| compound | symmetry | theory | atomic volume [Å³ per atom] | measured |
|---|---|---|---|---|
| F3 Mo1 | R32, no. 155 | r²SCAN+U | 14.7 | F3 Mo1 (Pm-3m): volume 14.81 Å³/atom (diffraction) |
| Ba2 Mn2 O13 P1 Si2 Ti1 | P1̄, no. 2 | r²SCAN+U | 13.3 | - |
| Ag1 In4 Li3 S4 Se4 | R3m, no. 160 | r²SCAN+rVV10 | 20.1 | - |
| Hf2W6Be6SiC12 | C2/m | DFT-HSE06 | 9.1 | - |